HSE06 run on CaSiN2(1 1 0) surface [#122], 7.4 Å thin film finished: calculated Eg^dir = 3.765 eV; vs measured: bulk CaSiN2 (Pbca): optical gap 4.5 eV (at an unstated temperature, by diffuse reflectance)
vdW-DF-cx run on LuNbO4(0 0 1) surface [#12], 20.2 Å thin film finished: calculated Eg^dir = 3.368 eV
r2SCAN+D3(BJ) run on SrThBr6 [Pmma], sheet, 1 layer finished: calculated Eg^dir = 2.936 eV
LDA run on KScSe2 [#166] finished: calculated Eg^dir = 1.841 eV
HISS+SOC run on PbAl2ZrO6(11-20) surface [#164], 5.2 Å thin film finished: calculated Eg^dir = 3.472 eV
PBEsol run on LaScO3(0 0 1) surface [#11], 19.2 Å thin film finished: calculated Eg^dir = 3.459 eV; vs measured: bulk LaScO3 (Pnma): band gap 6.0 eV (onset of optical conductivity)
r2SCAN run on KInGe2O6 [C2/c], (001) surface, 8.2 Å film finished: calculated Eg^dir = 1.291 eV
HSE06 run on Zn3S2Se [#157] finished: calculated Eg^dir = 2.880 eV